DFT results

When Ho2Ge2O7 (C2/m) is calculated with r²SCAN, the volume per atom is 13.9 Å^3/atom.
We ran r²SCAN on Ru8Al4Ge3Si3 (P4mm) and found that its volume per atom is 13.8 Å^3/atom.
When BiAl(BO3)2 (P-31c) is calculated with r²SCAN, the volume per atom is 10.2 Å^3/atom.
When NaZr3Nb6N6S6 (P-31m) is calculated with r²SCAN, the volume per atom is 15.6 Å^3/atom.
When BiTeI (P3m1) is calculated with r2SCAN+D4, the volume per atom is 39.0 Å^3/atom.
We ran GGA-PBEsol on KBi3O5 (Pc) and found that its volume per atom is 18.4 Å^3/atom.
When La8Ac3Cr4ThN20 (P4) is calculated with r²SCAN, the volume per atom is 15.0 Å^3/atom.
When Y2Si3O3N4 (P2_1) is calculated with r²SCAN, the volume per atom is 11.8 Å^3/atom.
We ran r2SCAN+rVV10 on Tm4Y3P3S6 (P31m) and found that its volume per atom is 23.7 Å^3/atom.
When RbLuO2 (R-3m) is calculated with r²SCAN, the volume per atom is 16.2 Å^3/atom. Experimentally, it has a volume of 15.98 Å³/atom (diffraction).
When BaSr3Be4F16 (Pm) is calculated with r²SCAN, the volume per atom is 12.5 Å^3/atom.
We ran HSE06+D3 on C3AsN3F8 (C2/c) and found that its volume per atom is 13.5 Å^3/atom.
We ran r2SCAN+rVV10 on SeO2 (P2_12_12_1) and found that its volume per atom is 14.4 Å^3/atom. Experimentally, SeO2 (P42/mbc) has a volume of 14.58 Å³/atom (139 K, diffraction).
When ZnBeS2 (Pca21) is calculated with r²SCAN, the volume per atom is 16.8 Å^3/atom.
We ran r2SCAN+U on HgFe16Ge7O32 (Cm) and found that its volume per atom is 10.9 Å^3/atom.
We ran r²SCAN on SrPdF6 (R-3) and found that its volume per atom is 12.7 Å^3/atom.